Task: estimate the PBE result for tetragonal scandium tantalate (I-4m2).
Answer: lattice parameter along the a axis 3.954 angstrom, lattice parameter c 10.36 angstrom, D_calc 5.943 g/cm^3 and nearest-neighbor distance averaged over all atoms 2.006 angstrom

Q: What does PBE+D3(BJ) give for monoclinic W₄S₅Se₃ (Pm) (Pm order with 40% unlike pairs)?
A: The average volume per atom is 18.3 A^3/atom.

Q: What does rSCAN give for monoclinic H₄CoO₂Cl₂ (C2/m)?
A: The maximum local spin moment is 2.590 Bohr magnetons.
In experiments on it, the ordered moment is 3.3 μB (for Co, roughly, in a ferrimagnetic phase that a magnetic field induces, by neutron diffraction, on a single crystal).

Task: estimate the PBEsol result for tetragonal TiHfSr₂O₆ (P4/mmm) (-0.5% uniaxial strain along [100]).
Answer: average volume per atom 12.8 A^3/atom

Task: estimate the PBE result for Sr2ZrTiO6 (I4/m).
Answer: relative total energy (Amm2 phase taken as zero) -18.09 meV/atom

Q: What does PET-OMat-S (machine-learned potential) give for rhombohedral Sn₂CuAuNi₄ (R-3m) (+4.5% biaxial strain in the (0001) plane, other dimensions held)?
A: The strain energy per atom is 52.46 meV/atom and the mean in-plane stress (negative in compression) is 11.69 GPa.

Task: estimate the LDA result for hexagonal V₃Ta₂Si (P6₃/mmc).
Answer: density of electronic states g(E) within roughly 0.4 eV on either side of the Fermi level 0.972 states/eV per atom

Q: What does MACE-MPA-0 (machine-learned potential) give for cubic VTaK₂O₆ (Fm-3m)?
A: The Hill-averaged shear modulus GH is 108.1 GPa, the E_VRH is 268.0 GPa, the C11 is 341.3 GPa, the C12 is 86.46 GPa, the C44 is 96.84 GPa and the Hill-averaged Poisson ratio is 0.239.

Q: What does rVV10 give for tetragonal Ti₂CSe₂ (I4/mmm) (on the lattice of Ti2CS2)?
A: The frequency of the lowest Γ-point optical mode (negative values denote imaginary frequencies) is 145.7 cm⁻¹.

Q: What does LDA give for CoNi2Fe (I-4m2)?
A: The density of electronic states g(E) within roughly 0.2 eV on either side of the Fermi level is 1.028 states/eV per atom, the average band velocity magnitude at EF is 2.661 10⁵ m/s, the spin polarisation near the Fermi level is -66.80 % and the maximum local spin moment is 2.549 Bohr magnetons.

Task: estimate the PBEsol result for LaLuY2O6 (I-42m) (remark: doubtful).
Answer: hole effective mass (harmonic mean over directions) 0.957 m₀

Q: What does PBEsol give for rhombohedral Pb₅STe₄ (R3m)?
A: The electron effective mass is 0.35 m₀.

Task: estimate the HSE06@PBE result for orthorhombic Mo₃WTe₈ (Pmm2) (+2% uniaxial strain along [001], other dimensions held).
Answer: calculated smallest valence-to-conduction band gap at the same k-point 1.324 eV

Q: What does rVV10 give for PbCl2 (P3m1)?
A: The Hill-averaged shear modulus GH is 7.70 GPa, the E_VRH is 20.58 GPa, the C11 is 40.18 GPa, the C12 is 21.92 GPa and the C13 is 18.54 GPa.
In the lab, PbCl2 (orthorhombic, Pnma) shows a shear modulus of 10.24 GPa (298 K, Hill average of single-crystal constants, Brillouin scattering elastic constants).

Task: estimate the HSE06 result for orthorhombic Zr₂Pb₂N₃I₃ (Pmm2).
Answer: calculated band-gap energy 0.00 eV

Q: What does PBEsol give for rhombohedral Cs₆OBr₄ (R-3c) (-1.5% biaxial strain in the (10-10) plane) (remark: doubtful)?
A: The hole effective mass (harmonic mean over directions) is 5.968 m₀.

Q: What does PBE give for cubic BiCoZr (F-43m) (-1.5% uniaxial strain along [001], other dimensions held)?
A: The calculated band-gap energy is 1.01 eV.

Q: What does PBE+D3(BJ) give for tetragonal CaAg₂H₂Cl₂ (P4/mmm)?
A: The average volume per atom is 20.4 A^3/atom.

Task: estimate the AM05 result for trigonal ZnCaO₂ (P3m1).
Answer: calculated band-gap energy 1.65 eV

Task: estimate the Stillinger-Weber (force field) result for a sheet of WMoSe4 (+0.8% uniaxial strain along a shortest lattice vector) (remark: without LO-TO splitting).
Answer: highest Γ-point phonon frequency 392 cm⁻¹

Q: What does PBE give for hexagonal CrZrN₂ (P-6m2) (remark: not the ground state)?
A: The ΔHf is -0.94 eV per atom.

Q: What does PBE give for hexagonal Ga₂CaP₂ (P6₃/mmc) (at 3 GPa)?
A: The frequency of the lowest Γ-point optical mode (negative values denote imaginary frequencies) is 54.23 cm⁻¹.

Task: estimate the r2SCAN result for monoclinic GeSi₃ (P2/m) (-0.8% biaxial strain in the (100) plane).
Answer: distance from Si to its farthest first-shell neighbor 2.381 angstrom and out-of-plane strain normal to (100) 0.324 %

Q: What does PBE give for Li2TaNbO6 (Amm2)?
A: The average volume per atom is 14.4 A^3/atom.

Q: What does r2SCAN give for cubic zirconium dihydride (Fm-3m) (on the lattice of TiH2)?
A: The density of electronic states g(E) within roughly 0.2 eV on either side of the Fermi level is 0.348 states/eV per atom, the average band velocity magnitude at EF is 3.200 10⁵ m/s, the C11 is 212.9 GPa, the C12 is 405.7 GPa and the C44 is -95.46 GPa.

Q: What does rev-vdW-DF2 give for rhombohedral GeSb₂SeTe₃ (R3m) (-1.5% uniaxial strain along [11-20])?
A: The average transverse strain is 0.500 %.

Task: estimate the PET-OMat-S (machine-learned potential) result for hexagonal Ge₃Si (P6₃mc).
Answer: average volume per atom 22.9 A^3/atom

Q: What does LDA give for hexagonal SnSc₂CdO₆ (P-6m2) (at 3 GPa)?
A: The average volume per atom is 12.4 A^3/atom.

Task: estimate the PBEsol result for rhombohedral zinc silicon nitride (R-3m).
Answer: bulk modulus 251 GPa

Q: What does r2SCAN give for orthorhombic Mo₃Ta (Cmmm)?
A: The D_calc is 12.01 g/cm^3, the nearest-neighbor distance averaged over all atoms is 2.723 angstrom, the lattice parameter along the a axis is 3.184 angstrom, the b-axis lattice constant is 4.541 angstrom, the lattice parameter c is 8.969 angstrom and the mean Ta-site bond distance (CN = 8) is 2.783 angstrom.

Task: estimate the r2SCAN+D3(BJ) result for orthorhombic ZrGeTe₄ (Cmc2₁) (-3.6% uniaxial strain along [001]).
Answer: calculated band-gap energy 0.55 eV
Experimentally, unstrained ZrGeTe4 (Cmc21) has a band gap of 0.5 eV (photoresponse onset).

Q: What does PBE0@PBE give for trigonal Mo₄SSe₅Te₂ (P3m1) (+1.6% biaxial strain in the (0001) plane)?
A: The calculated smallest valence-to-conduction band gap at the same k-point is 2.100 eV.